Computed values

Compound  Space group  System  Theory  Remark  Volume per atom [A^3/atom]  lab value
CaNiOS  Cmc21, #36  -  PBEsol  -  15.3  -
iron monosilicide  P6/mmm, #191  -  HISS  doubtful  13.9  -
FrScTe2  P63/mmc, #194  -  PET-MAD-S 1.6 (machine-learned potential)  -  36.8  -
NaScIn2Cl6  R3, #146  -  PBEsol  -  26.7  -
Zr3PtNi2Zn3  P-62m, #189  -  TM  -  15.9  -
MoIr2Ga  P4/mmm  -  BEEF-vdW  -  14.7  -
Al2LaZn3  P6/mmm, #191  -  r2SCAN  -  18.6  -
RbCu2AgTeSe  Cm, #8  -  HSE06  -  32.7  -
VTiMo2Te8  Pmm2, #25  -  r2SCAN+rVV10  -  26.0  -
Li2Cd2BrCl5  P1, #1  -  PBEsol  -  21.8  -
YCo2Zn  R3m, #160  -  HSE06  doubtful  17.9  -
CaCd2Zn2Te5  R3m  -0.75% uniaxial strain along [0001]  r2SCAN+rVV10  -  33.3  -
SnPb5O8  P-1, #2  -  rVV10  -  18.4  -
Si3C  Imm2, #44  -3% biaxial strain in the (001) plane  Tersoff (force field)  -  13.9  -
copper tantalum selenide  P-43m, #215  -  LDA  -  20.6  -
In6NP2As3  P3m1, #156  -2% biaxial strain in the (0001) plane  r2SCAN  -  24.6  -
Y2CoRu3P4  C222  +2% biaxial strain in the (001) plane  HSE06  -  15.3  -
AgAuAl2S4  I-4  -  PET-MAD-S 1.6 (machine-learned potential)  -  21.1  -
La3Zn2  I4/mmm  -  PBEsol  -  26.7  -
ε-Ti2N  P42/mnm  -0.75% uniaxial strain along [110]  PBEsol  -  12.0  unstrained Ti2N (P42/mnm): volume 12.37 Å³/atom (diffraction)
NaLiCdSnTe4  I-4, #82  -  HSE06  -  35.8  -
HfVP  P-62m, #189  -  PBEsol  -  14.6  -
ZrWSn2Se8  C2/m, #12  -  PET-MAD-S 1.6 (machine-learned potential)  -  26.7  -
alpha-copper indium diselenide  -  -  r2SCAN  -  24.6  volume 24.24 Å³/atom (diffraction)
Cr2Ni5Pt  I4/mmm, #139  -  MACE-MPA-0 (machine-learned potential)  -  12.1  -
In2Ga2BAs5  I-4m2, #119  +3% uniaxial strain along [110]  HISS  -  22.8  -
B3N2As  I-4m2  -  SCAN  -  8.2  -
SrNiCu2  R3m, #160  -  PBEsol  -  18.6  -
Sn3Si7  I-4m2, #119  -1.5% biaxial strain in the (001) plane  HSE12s  -  23.4  -
Nb3Mo2Rh  P4/mmm, #123  -  rev-vdW-DF2  -  16.4  -
Ti2Au3  P4/nmm  -  HSE06  -  16.8  -
LaNiSb2  P4/nmm, #129  +1% biaxial strain in the (110) plane  PBEsol  -  23.9  -